Q: What does PBE give for spinel In2ZnO4?
A: The average volume per atom is 13.3 Å³ per atom.

Q: What does PBE give for TiBaTe3 (P63/mmc)?
A: The average volume per atom is 32.5 Å³ per atom.

Q: What does PBEsol give for Ge3Si3N8 (R-3m)?
A: The average volume per atom is 9.1 Å³ per atom.

Q: What does PET-MAD-S 1.6 (machine-learned potential) give for Ga4AlP5 (Imm2)?
A: The average volume per atom is 20.3 Å³ per atom.

Q: What does PBE give for Ta2Nb4C3 (C2/m)?
A: The average volume per atom is 14.1 Å³ per atom.

Task: estimate the SevenNet-0 (machine-learned potential) result for Ga2PAs (P3m1).
Answer: average volume per atom 22.2 Å³ per atom

Task: estimate the PBE+D3(BJ) result for 2H-TaS2 (P63/mmc).
Answer: average volume per atom 18.9 Å³ per atom
Experiment gives it a volume of 19.18 Å³/atom (diffraction).

Q: What does PBE give for AgPS3 (C2/m)?
A: The average volume per atom is 25.3 Å³ per atom.
Experiment gives AgPS3 (C2/m) a volume of 21.13 Å³/atom (diffraction).

Q: What does MACE-MPA-0 (machine-learned potential) give for Ti2ZrHfO8 (Pm)?
A: The average volume per atom is 11.2 Å³ per atom.

Q: What does MACE-MPA-0 (machine-learned potential) give for HfTiO4 (C2/m)?
A: The average volume per atom is 13.0 Å³ per atom.

Task: estimate the PET-OMat-S+D3(BJ) (machine-learned potential) result for SnBaF4 (P4/nmm).
Answer: average volume per atom 17.5 Å³ per atom

Q: What does LDA give for orthorhombic ZnGeN2 (Pna21)?
A: The average volume per atom is 11.0 Å³ per atom.
When it is measured, the volume is 11.40 Å³/atom (diffraction).